Within DD-RSH-CAM with spin-orbit coupling, In2CdGeN4 (space group Pmn21) is found to have a theoretical DD-RSH-CAM direct–fundamental gap difference Eg,dir − Eg of 0.00 eV.

Within r²SCAN, Fe13Pt3 (space group Amm2) is found to have a mass density of 10.76 g cm⁻³, an energy above the convex hull of competing phases of 33 meV atom⁻¹, a cohesive energy (E_coh) of 4.99 eV atom⁻¹ and a DOS(EF) of 0.53 per eV per atom.

The (0001) facet of LiNbO2 (lithium niobite) (space group P63/mmc) was studied in r²SCAN, where its valence band maximum below the vacuum level equals 1.3 eV.

SnTl2B6O12 (space group R-3) was studied in r²SCAN, where its G equals 25 GPa and its Young's modulus equals 64 GPa.

Within r²SCAN, WMg3N4 (space group I-43m) is found to have a magnetization M of 0.0 Bohr magnetons per atom.

Within r2SCAN+U, CoMn2O4 (cobalt manganite) (space group I41/amd) is found to have a mass density of 5.07 g cm⁻³ and an energy above the convex hull of competing phases of -28 meV atom⁻¹.

chalcopyrite In0.5Ga0.5Sb was studied in the study of doping limits (r2SCAN+rVV10, against HSE06's band edges), where its VBM-referenced Fermi energy at the hole-doping limit equals -0.77 eV and its upper limit of the Fermi level under n-type doping, measured down from the CBM equals -0.45 eV.

Within r2SCAN+rVV10, RaTiO3 (space group Pm-3m) is found to have a bulk modulus B0 of 179 GPa.

Within r²SCAN, RuDyGeSi (space group P21/m) is found to have a mass density of 8.32 g cm⁻³, an energy above the convex hull of competing phases of -13 meV atom⁻¹ and a DOS(EF) of 0.32 per eV per atom.

ordered Hg0.8Cd0.2Te0.2S0.8 (space group I-4) (start: HSE06) was studied in G₀W₀@HSE06, where its smallest direct quasiparticle gap from G0W0 on top of HSE06 equals 0.78 eV and its difference between the lowest direct and fundamental band gaps (E_dir − Eg) from G₀W₀ on top of HSE06 equals 0.00 eV.

PbS (space group P-6m2) was studied in rev-vdW-DF2, where its magnetization M equals 0.0 Bohr magnetons per atom.

In2Pb2SrO8 (space group P21/m) was studied in r²SCAN, where its mass density equals 7.46 g cm⁻³, its energy above the convex hull of competing phases equals 72 meV atom⁻¹ and its cohesive energy (E_coh) equals 4.30 eV atom⁻¹.

V2GeAs (space group P21/m) was studied in r²SCAN, where its theoretical band gap Eg equals 0.0 eV.

CdAg2SiS4 (space group Pmn21) was studied in r2SCAN+U, scaled to measurement, where its Eem(Mn²⁺) from r²SCAN+U equals 2.28 eV.

Within the study of a defect (r2SCAN, against HSE06's band edges, with one trapped carrier's self-interaction removed), an As-for-Se substitution in Al2Zn2Se5 (space group P21) is found to have a defect formation energy at mid-gap under the most favorable growth conditions of -0.08 eV.

ZrBaP2 (space group P4/nmm) was studied in r²SCAN, where its V/N equals 29 A^3/atom.

ZnPd2Si (space group P21) was studied in r²SCAN, where its mass density equals 9.05 g cm⁻³, its energy above the convex hull of competing phases equals 18 meV atom⁻¹, its cohesive energy (E_coh) equals 4.11 eV atom⁻¹ and its DOS(EF) equals 0.22 per eV per atom.

Within HSE, Sn13Ge4 (space group Fd-3m) is found to have a theoretical band gap Eg of 0.9 eV.

TiMg2GeO6 (0001) (space group R3) was studied in r²SCAN, where its surface energy equals 1.2 J m-2.

Within r²SCAN, Sc3Cs4O6 (space group P-31m) is found to have a formation enthalpy of -2.5 eV atom⁻¹.

Within r²SCAN, zinc-blende boron phosphide (111) (remark: may be polar) is found to have a surface energy of 2.7 J m-2.

Within r²SCAN, Bi13Tm3O24 (space group R3) is found to have a mass density of 8.77 g cm⁻³ and an energy above the convex hull of competing phases of 13 meV atom⁻¹.

InSc2Au2AgO6 (space group C2/m) was studied in r²SCAN (remark: with spin-orbit coupling), where its energy above the convex hull of competing phases equals 36 meV atom⁻¹.

Within DD-RSH-CAM with spin-orbit coupling, ordered Cd0.2Zn0.8Te0.8S0.2 (space group Imm2) is found to have a theoretical DD-RSH-CAM direct–fundamental gap difference Eg,dir − Eg of 0.00 eV.

Within r2SCAN+rVV10, iridarsenite (iridium diarsenide) is found to have a formation enthalpy of -0.6 eV atom⁻¹.

BeHg2Cu5Ge2Te10 (space group C2) was studied in r²SCAN, where its theoretical band gap Eg equals 0.0 eV.

KTaN2 (space group R-3m) was studied in r²SCAN, where its V/N equals 14 A^3/atom.

Within r2SCAN+rVV10, ordered In2Te0.5Se2.5 (space group P2) is found to have a V/N of 27 A^3/atom.

TiGeO4 (space group P2/c) was studied in r²SCAN, where its high-frequency dielectric constant ε∞ (r2SCAN) equals 5.50.

Within r²SCAN, a neutral Fe vacancy in Fe2VSi (space group Fm-3m) (Fe-rich) is found to have a defect formation energy of 0.9 eV.

α-GaO(OH) (space group Pnma) was studied in HSEsol, where its theoretical lowest direct bandgap equals 5.65 eV, its theoretical band gap with SOC equals 5.65 eV, its mass density equals 5.35 g cm⁻³ and its energy above the convex hull of competing phases equals -17 meV atom⁻¹. In experiments on it, the density is 5.23 g/cm³ (orthorhombic, 298 K). In experiments on GaO(OH) (Pnma), the band gap is 4.9 eV (nanostructure, UV-vis absorption).

Zn15Mg7AcLiN16 (space group P3m1) was studied in r2SCANh, where its V/N equals 11 A^3/atom.